Simulation summary

* Mg₂PtSi (space group #194): r²SCAN V/N 16.8 Å^3/atom; vs measured: volume = 16.73 Å³/atom (diffraction)
* NbZr₃CN₃ (space group #25): AM05 V/N 11.7 Å^3/atom
* HfSnO₄ (space group #31): MACE-MPA-0 (machine-learned potential) V/N 10.6 Å^3/atom
* PbWO₃ (space group #221): vdW-DF3-opt1 V/N 12.8 Å^3/atom
* rock-salt zinc sulphide: LDA V/N 15.3 Å^3/atom; vs measured: ZnS (P63mc): volume = 19.81 Å³/atom (diffraction)
* InGa5PSb5 (space group P3m1): PET-MAD-S 1.6 (machine-learned potential) V/N 28.4 Å^3/atom
* Co2AgAl2 (space group Cm): HSE (remark: doubtful) V/N 14.3 Å^3/atom
* GaN (space group R3m), -1.6% biaxial strain in the (0001) plane: PET-MAD-S 1.6 (machine-learned potential) V/N 11.1 Å^3/atom; vs measured: unstrained GaN (P63mc): volume = 11.52 Å³/atom (diffraction)
* Ni2AuGa (space group P4/mmm), -1.2% biaxial strain in the (001) plane: HSE12s V/N 12.8 Å^3/atom
* BaLu₂S₄ (space group #227): MACE-MPA-0 (machine-learned potential) V/N 28.8 Å^3/atom; vs measured: BaLu2S4 (Pnma): volume = 24.44 Å³/atom (293 K, diffraction)
* Zn₃Se₂Te (space group #21): GGA-PBEsol V/N 24.1 Å^3/atom
* VIr (space group #63): r²SCAN V/N 13.7 Å^3/atom; vs measured: VIr (P4/mmm): volume = 14.00 Å³/atom (diffraction)
* ordered Hg₀.₆Zn₀.₄Te (space group #119), +1.2% strain applied along the [001] axis: Stillinger-Weber (force field) V/N 31.6 Å^3/atom
* Au₃Ag₄ (space group #71), +1.2% strain applied along the [010] axis: SOGGA V/N 16.5 Å^3/atom
* Ga₂Al₂P₃Sb (space group #5), under 6 GPa: PET-OMat-S (machine-learned potential) V/N 21.2 Å^3/atom
* VAlO₃ (space group #148): r²SCAN V/N 9.3 Å^3/atom
* CuSn2 (space group Fm-3m): HSE V/N 22.4 Å^3/atom
* GeSi₂ (space group #74): GGA-PBEsol V/N 20.9 Å^3/atom
* LaMgNi₂Ga₂ (space group #164): BLYP V/N 19.2 Å^3/atom
* ordered In₀.₅Ga₀.₅S (space group #11): GGA-PBEsol V/N 26.7 Å^3/atom
* YTeH (space group #187), -2.4% strain applied along the [0001] axis: MS-PBEl V/N 19.4 Å^3/atom
* Li2BeZnSb2 (space group P-4m2): GGA-PBEsol V/N 19.4 Å^3/atom
* ordered Cd₀.₅Hg₀.₅Te (space group #25): r2SCAN+rVV10 V/N 34.7 Å^3/atom
* MgTiZn (space group P4/nmm): HSE V/N 17.7 Å^3/atom